First-principles data

K3ScI6 [Fm-3m] was studied in r²SCAN+rVV10, where its calculated energy gap equals 2.7 eV. A 2D form of O₃Br was studied in vdW-DF-C09, where its calculated energy gap equals 0.8 eV. SbAl₃N₂P₂ [Pm] (at 20 GPa) was studied in r²SCAN+rVV10, where its calculated energy gap equals 0.0 eV. Within LDA, ScInGa2O6 [R3] (R3 order with 54% unlike pairs) is found to have a calculated energy gap of 2.8 eV. Within WC, InScAl₂O₆ [I4̄2m] is found to have a calculated energy gap of 1.7 eV. ordered Sc₀.₇₅Al₀.₂₅N [P4̄3m] (-1.5% uniaxial strain along [110]) was studied in GW (G₀W₀@PBE), where its calculated energy gap equals 3.5 eV. Within PBE, TiNiAl₂ [Pmc2₁] (+3% biaxial strain in the (100) plane) is found to have a calculated energy gap of 0.0 eV. Within GFN1-xTB (tight binding), SiGe [P3m1] (+1% biaxial strain in the (0001) plane) is found to have a calculated energy gap of 0.3 eV. Experimentally, Si0.5Ge0.5 (alloy, amorphous) has an optical gap of 1.45 eV (film, hydrogenated a-Si,Ge:H, about 50 at.% Ge, glow discharge, Tauc plot). Within PBE0, wurtzite AlAs is found to have a calculated energy gap of 3.0 eV. As measured, AlAs (zinc blende, F-43m) has a band gap of 2.15 eV (300 K, indirect). Within PBE, ordered Ta₀.₂₅Nb₀.₇₅Co₃ [Pmm2] (-3.6% uniaxial strain along [010], other dimensions held) is found to have a calculated energy gap of 0.0 eV. LaOs₄Sb₁₂ [Im3̄] was studied in LDA, where its calculated energy gap equals 0.0 eV. As measured, it has a band gap of 0 eV (a metal, no gap). Within HSE06@PBE, ordered Ga₀.₂₅Al₀.₇₅N [Cm] (Cm order with 46% unlike pairs) is found to have a calculated energy gap of 4.9 eV. Experimentally, Ga0.25Al0.75N (alloy, wurtzite, P63mc) has a band gap of 5.25 eV (film, 300 K, deep-UV photoluminescence). Ba₂ZrTiO₆ [Fm3̄m] (started as R3m) was studied in HSEsol, where its calculated energy gap equals 3.8 eV. Experiment gives Ba2ZrTiO6 (alloy, Pm-3m) a band gap of 3.3 eV (diffuse reflectance). NiWO4 [P2/c] (spins alternating (001) planes) was studied in PBE, where its calculated energy gap equals 1.0 eV. Experiment gives NiWO4 (P2/c) an optical gap of 3.0 eV (from a Tauc plot that assumes an indirect gap, at room temperature, by optical absorption, on a platelet of compacted powder). LaScAl2O6 [P-3m1] (+1% biaxial strain in the (10-10) plane) was studied in PBE, where its calculated energy gap equals 3.5 eV. LuSi2TaO8 [I-4m2] was studied in PBE0@PBE, where its calculated energy gap equals 6.3 eV. perovskite-type RbNbO3 [Amm2] was studied in HSE06@PBE, where its calculated energy gap equals 4.0 eV. Hf₃SiO₈ [P2/m] (at 4 GPa) was studied in HSE06@PBE, where its calculated energy gap equals 4.9 eV. Within PBEsol, FeGa₂Te₄ [P4̄2m] (+1% biaxial strain in the (001) plane) (remark: not the ground state) is found to have a calculated energy gap of 0.0 eV. Within PBEsol, TiCrC [R3m] is found to have a calculated energy gap of 0.0 eV. A sheet of ZnBiSbTe4 was studied in HSE06, where its calculated energy gap equals 0.8 eV. Within PBE+D3(BJ), GaAlAsSb [R3m] (+1.5% shear strain between [1-100] and [11-20]) is found to have a calculated energy gap of 0.3 eV. ordered Ga₀.₅Al₀.₅N [P3m1] was studied in HSE03, where its calculated energy gap equals 3.9 eV. Ga2AlP3 [P3m1] (-2.4% uniaxial strain along [1-100]) was studied in PBE, where its calculated energy gap equals 1.4 eV. Within HSE06, hexagonal La₂O₃ [P3̄m1] (-3% biaxial strain in the (11-20) plane) is found to have a calculated energy gap of 5.2 eV. Measurements on unstrained La2O3 (P-3m1) find a band gap of 6.0 eV. CoAuSn₈ [C222] (-3% uniaxial strain along [100]) was studied in PBE, where its calculated energy gap equals 0.0 eV. ordered Hf₀.₅Zr₀.₅O₂ [Pc] (-1% biaxial strain in the (001) plane) was studied in HSE06@PBE, where its calculated energy gap equals 6.0 eV. Sb₂SeTe₂ [R3m] (-0.5% uniaxial strain along [1-100]) was studied in LDA, where its calculated energy gap equals 0.2 eV. As measured, unstrained Sb2SeTe2 (alloy, R-3m) has a band gap of 0.24 eV (300 K, infrared transmission). InBSH₄ [F4̄3m] was studied in PBE, where its calculated energy gap equals 0.0 eV. ZrNbN2 [P-6m2] (-1.5% biaxial strain in the (0001) plane) was studied in LDA, where its calculated energy gap equals 0.0 eV. Within r²SCAN+rVV10, W₂MoSi₆ [C222] (+0.8% biaxial strain in the (001) plane) is found to have a calculated energy gap of 0.0 eV. Within mBJ, CdZn₂O₃ [Cm] is found to have a calculated energy gap of 1.9 eV.